Computed values

* Ge3Si2C7 (space group Cm, no. 8): DFT (PBE) lattice parameter a 18.45 Å, unit cell dimension b 2.865 Å, c 5.080 Å, volumetric mass density 4.456 g cm⁻³, ⟨d_NN⟩ 1.730 Å, angle β between the conventional lattice vectors a and c 96.39 deg
* MgZnO2 (space group P3m1): DFT (PBEsol) lattice parameter a 3.265 Å, c 20.55 Å, volumetric mass density 4.260 g cm⁻³, ⟨d_NN⟩ 1.973 Å
* WTi3Se5TeS2 (space group P3m1, no. 156): rVV10 lattice parameter a 3.465 Å, c 25.83 Å, volumetric mass density 5.651 g cm⁻³, ⟨d_NN⟩ 2.563 Å, smallest first-neighbour distance of titanium 2.406 Å, maximum first-shell bond length around titanium 2.589 Å
* TiWO5 (space group Amm2, no. 38), (010)-plane biaxial strain: +3%: DFT-LDA lattice parameter a 3.854 Å, unit cell dimension b 3.719 Å, c 12.93 Å, volumetric mass density 5.586 g cm⁻³, ⟨d_NN⟩ 1.895 Å, smallest first-neighbour distance of oxygen 1.810 Å
* wurtzite GaP (space group P63mc), +1.6% uniaxial strain along [11-20]: DFT (PBEsol) lattice parameter a 3.832 Å, c 6.301 Å, volumetric mass density 4.130 g cm⁻³, ⟨d_NN⟩ 2.352 Å, smallest first-neighbour distance of phosphorus 2.352 Å, maximum first-shell bond length around phosphorus 2.364 Å [measured: GaP (P63mc): a = 3.839, c = 6.34 Å (nanostructure, powder X-ray diffraction); unstrained GaP (cubic -43m, F-43m): density 4130 kg/m³, or 4.13 g/cm³]
* CdHg2ZnTe4 (space group Pmm2, no. 25), -2.4% uniaxial deformation along [001]: DFT (r2SCAN) lattice parameter a 4.602 Å, unit cell dimension b 9.228 Å, c 6.293 Å, volumetric mass density 6.769 g cm⁻³, ⟨d_NN⟩ 2.741 Å, smallest first-neighbour distance of mercury 2.827 Å
* HfO2 (space group P42/nmc), +1% uniaxial strain along [001]: DFT (PBEsol) lattice parameter a 3.548 Å, c 5.182 Å, volumetric mass density 10.71 g cm⁻³, ⟨d_NN⟩ 2.053 Å, smallest first-neighbour distance of oxygen 2.053 Å, maximum first-shell bond length around oxygen 2.053 Å [measured: unstrained HfO2 (phase not stated): density 10.2 g/cm³]
* CsCl-type ZrRh: DFT (PBE) lattice parameter a 3.294 Å, volumetric mass density 9.020 g cm⁻³, ⟨d_NN⟩ 2.853 Å [measured: a = 3.255 Å (diffraction)]
* Ti3HfCP3 (space group R3m, no. 160), -1.5% uniaxial deformation along [0001]: DFT (PBE) lattice parameter a 3.440 Å, c 34.30 Å, volumetric mass density 6.051 g cm⁻³, ⟨d_NN⟩ 2.404 Å, smallest first-neighbour distance of phosphorus 2.442 Å, maximum first-shell bond length around phosphorus 2.575 Å
* HfZrC2 (space group P4/mmm, no. 123), -1.2% uniaxial deformation along [001]: DFT (PBEsol) lattice parameter a 3.287 Å, c 4.583 Å, volumetric mass density 9.853 g cm⁻³, ⟨d_NN⟩ 2.291 Å, smallest first-neighbour distance of zirconium 2.291 Å, maximum first-shell bond length around zirconium 2.324 Å
* YScAlN3 (space group P2/c), at 5 GPa: DFT (PBEsol) lattice parameter a 7.694 Å, unit cell dimension b 6.287 Å, c 5.483 Å, volumetric mass density 5.081 g cm⁻³, ⟨d_NN⟩ 2.154 Å, smallest first-neighbour distance of aluminum 2.045 Å
* CoNiIn2 (space group P4/mmm, no. 123), (001)-plane biaxial strain: -1.6%: DFT (PBEsol) lattice parameter a 3.059 Å, c 6.275 Å, volumetric mass density 9.819 g cm⁻³, ⟨d_NN⟩ 2.668 Å, smallest first-neighbour distance of indium 2.665 Å, maximum first-shell bond length around indium 2.679 Å